{"compound": "CTe2 (carbon ditelluride)", "space_group": "P4_2/mnm, tetragonal", "method": "r²SCAN+D3(BJ)", "volume per atom [A^3/atom]": 36}
{"compound": "Fr2KI3", "space_group": "P-3m1", "system": "P-3m1 order with 17% unlike pairs", "method": "r2SCAN meta-GGA", "enthalpy of formation [eV/atom]": -1.8}
{"compound": "BiInCs2I6", "space_group": "Fm-3m, cubic", "system": "+1.5% biaxial strain in the (111) plane", "method": "TPSSh", "theoretical band-gap energy [eV]": 1.1}
{"compound": "PbSnO3", "space_group": "P4mm", "method": "r2SCAN meta-GGA", "electron effective mass [m₀]": 0.28}
{"compound": "AgBGe4N4", "space_group": "P-43m, cubic", "method": "HSE06 hybrid DFT", "wavenumber of the lowest-lying optical phonon at the Brillouin zone centre (negative if imaginary) [cm^-1]": -34.68}
{"compound": "Al2GaCo3", "space_group": "P4/mmm, tetragonal", "method": "DFT (PBEsol)", "N(E) within ~0.4 eV of EF [states/eV per atom]": 0.549}
{"compound": "CaSnO3 (calcium stannate)", "space_group": "R-3, rhombohedral", "system": "+1.5% shear strain between [1-100] and [11-20]", "method": "M08-SO", "lowest photon energy hν with α ≥ 10 μm⁻¹ [eV]": 7.833, "R(589 nm) [%]": 6.751, "n(589 nm)": 1.702, "imaginary refractive index (589 nm)": 0.000, "n(193 nm)": 1.875, "imaginary refractive index (193 nm)": 0.000}
{"compound": "CdZn2O3", "space_group": "P3m1", "method": "MACE-MPA-0 (machine-learned potential)", "volume per atom [A^3/atom]": 14}
{"compound": "CrAsSe4", "space_group": "C2/m, monoclinic", "system": "spins parallel", "method": "MVS", "net magnetic moment μ [μB per atom]": 0.4}
{"compound": "SnCaC2O6", "space_group": "R-3, rhombohedral", "system": "+3% biaxial strain in the (0001) plane, other dimensions held", "method": "G0W0+BSE", "lowest direct exciton binding energy [eV]": 1.063, "lowest bright exciton energy [eV]": 5.107, "index of refraction at 589 nm (excitons included)": 1.890}
{"compound": "Co2B (dicobalt boride)", "space_group": "I4/mcm, tetragonal", "system": "-0.5% uniaxial strain along [110]", "method": "HSE06 hybrid DFT", "remark": "doubtful: the cells may differ in a second way, such as a distortion that only some of them made, so their differences needn't come from the stated change", "N(E) within ~0.2 eV of EF [states/eV per atom]": 0.161, "spin polarization ratio near the Fermi energy [%]": -2.89, "largest on-site spin moment [μB]": 1.685, "total energy per atom referenced to zero strain [meV per atom]": -0.014, "tension-positive uniaxial stress [GPa]": -3.165, "experiment": "unstrained Co2B (tetragonal I4/mcm): ordered moment 0.76 μB (for Co, magnetization)"}
{"compound": "BiLa2Te", "space_group": "Cmme, orthorhombic", "system": "-0.75% biaxial strain in the (001) plane", "method": "PET-OMat-S (machine-learned potential)", "total energy per atom referenced to zero strain [meV per atom]": 1.006, "mean in-plane stress (negative in compression) [GPa]": -0.622}
{"compound": "InHg2RbTe4", "space_group": "I222, orthorhombic", "method": "r2SCAN meta-GGA", "volume per atom [A^3/atom]": 40}
{"compound": "InNi3", "space_group": "P6_3/mmc, hexagonal", "system": "at 8 GPa", "method": "r2SCAN meta-GGA", "N(E) within ~0.2 eV of EF [states/eV per atom]": 0.824, "spin polarization ratio near the Fermi energy [%]": -62.86, "largest on-site spin moment [μB]": 0.312}
{"compound": "Ta2Cu3", "space_group": "I4/mmm", "method": "PET-OMat-S (machine-learned potential)", "c44 [GPa]": 95.81, "Poisson's ratio (Voigt–Reuss–Hill average)": 0.394, "polycrystalline longitudinal elastic wave velocity vl [km/s]": 4.095, "polycrystalline transverse sound velocity [km/s]": 1.715, "Debye characteristic temperature from elastic data [K]": 237.3}
{"compound": "4H-silver", "space_group": "P6_3/mmc, hexagonal", "system": "-3% uniaxial strain along [0001], other dimensions held", "method": "DFT (PBEsol)", "theoretical band-gap energy [eV]": 0.0, "experiment": "unstrained Ag (phase not stated): band gap 0 eV (a metal, no gap)"}
{"compound": "Au2Co2TeO6", "space_group": "C2/m", "method": "MACE-MPA-0 (machine-learned potential)", "wavenumber of the lowest-lying optical phonon at the Brillouin zone centre (negative if imaginary) [cm^-1]": 65.60}
{"compound": "HgInLaS3", "space_group": "Cmcm, orthorhombic", "method": "r2SCAN meta-GGA", "electron effective mass [m₀]": 0.52}
{"compound": "wurtzite-stannite copper zinc silicon selenide", "system": "at 2 GPa", "method": "r2SCAN meta-GGA", "median energy of optical transitions [eV]": 5.208}
{"compound": "TaGe2", "space_group": "Pnma", "system": "+1.5% uniaxial strain along [100], other dimensions held", "method": "HSE06 hybrid DFT", "theoretical band-gap energy [eV]": 0.0, "experiment": "unstrained TaGe2 (C40, P6222): band gap 0 eV (a metal, no gap)"}
{"compound": "Co2SiGe", "space_group": "Cm, monoclinic", "system": "+1.6% uniaxial strain along [001]", "method": "DFT (PBEsol)", "N(E) within ~0.2 eV of EF [states/eV per atom]": 0.533, "total energy per atom referenced to zero strain [meV per atom]": 2.727, "tension-positive uniaxial stress [GPa]": 4.519}
{"compound": "PdCoSrO6", "space_group": "P-31m, trigonal", "system": "+2% uniaxial strain along [0001]", "method": "DFT (PBEsol)", "remark": "doubtful: a missing or small moment may come from starting with too little spin, or none", "net magnetic moment μ [μB per atom]": 0.2}
{"compound": "P (phosphorus)", "space_group": "Fmmm, orthorhombic", "system": "at 3 GPa", "method": "HSE06+D3(BJ)", "volume per atom [A^3/atom]": 13, "experiment": "P (Cmce) at ambient pressure: volume 19.03 Å³/atom (293 K, diffraction)"}
{"compound": "ZrTaN2", "space_group": "Pmma", "system": "on the lattice of TaNbN2", "method": "TM", "N(E) within ~0.2 eV of EF [states/eV per atom]": 0.342}
{"compound": "Hf3Ru", "space_group": "Pm-3n", "method": "DFT-LDA", "N(E) within ~0.2 eV of EF [states/eV per atom]": 1.149}
{"compound": "GaNb4C3", "space_group": "P6_3/mmc, hexagonal", "system": "-0.8% biaxial strain in the (0001) plane", "method": "DFT (PBEsol)", "N(E) within ~0.4 eV of EF [states/eV per atom]": 0.305, "total energy per atom referenced to zero strain [meV per atom]": 2.521, "mean in-plane stress (negative in compression) [GPa]": -3.774}
{"compound": "WRe4Al", "space_group": "F-43m", "method": "r2SCAN meta-GGA", "volume per atom [A^3/atom]": 16}
{"compound": "Pb2SbTe2Se", "space_group": "Pm, monoclinic", "method": "r²SCAN+rVV10", "volume per atom [A^3/atom]": 33}
{"compound": "IrCo6Ge4", "space_group": "P3m1, trigonal", "method": "HSE12", "remark": "doubtful: the cell isn't fully relaxed", "N(E) within ~0.4 eV of EF [states/eV per atom]": 0.246, "spin polarization ratio near the Fermi energy [%]": -14.63, "largest on-site spin moment [μB]": 2.376}
{"compound": "Ho2CN2O2", "space_group": "P-3m1, trigonal", "system": "at 5 GPa", "method": "DFT (PBEsol)", "remark": "doubtful", "harmonic average of the effective mass of holes over crystal directions [m₀]": 7.863}
{"compound": "In2TeSe", "space_group": "Fmmm", "system": "-1.5% biaxial strain in the (010) plane", "method": "SCAN+rVV10", "total energy per atom referenced to zero strain [meV per atom]": 2.753, "mean in-plane stress (negative in compression) [GPa]": -0.975}
{"compound": "NiSiS", "space_group": "Pca2_1, orthorhombic", "system": "on the lattice of PtSiS", "method": "HSE06 hybrid DFT", "average nearest-neighbor distance ⟨dNN⟩ [Å]": 2.276, "average distance from the Ni site to its 6 nearest neighbors [Å]": 2.421}